Simulation summary

Task: estimate the DFT (PBE) result for ScLuO3 [R-3c] (remark: without LO-TO splitting).
Answer: highest Γ-point phonon frequency 593 cm⁻¹

Q: What does DFT (PBEsol) give for Ba2ZrSnO6 [Fm-3m] (at 6 GPa) (remark: without LO-TO splitting)?
A: The highest Γ-point phonon frequency is 808 cm⁻¹.

Task: estimate the PBE+D3(BJ) result for La2Cl3I3 [Amm2] (-1.5% uniaxial strain along [100]) (remark: without LO-TO splitting).
Answer: highest Γ-point phonon frequency 211 cm⁻¹

Q: What does PET-OMAD-S+D3(BJ) (machine-learned potential) give for silicon(IV) sulfide [P21/c, No. 14] (+1.5% biaxial strain in the (100) plane) (remark: without LO-TO splitting)?
A: The highest Γ-point phonon frequency is 593 cm⁻¹.
Experimentally, unstrained SiS2 (bulk chain structure of edge-sharing tetrahedra, Ibam) has a highest zone-centre phonon of 630 cm⁻¹ (Raman).